According to r2SCAN, Be3Os2Lu (P6/mmm) has a cell volume per atom of 13 Å³/atom.
At the r2SCAN+rVV10 level, MnCuNaTe2 (P3m1) shows a cell volume per atom of 25 Å³/atom.
Experiment gives BiF3 (Fm-3m) a volume of 12.10 Å³/atom (295 K, diffraction). According to r2SCAN+rVV10, bismuth fluoride (BiF3) (Pnma) has a cell volume per atom of 13 Å³/atom.
According to r2SCAN+rVV10, SnGeTe2 (Cm) has a cell volume per atom of 30 Å³/atom.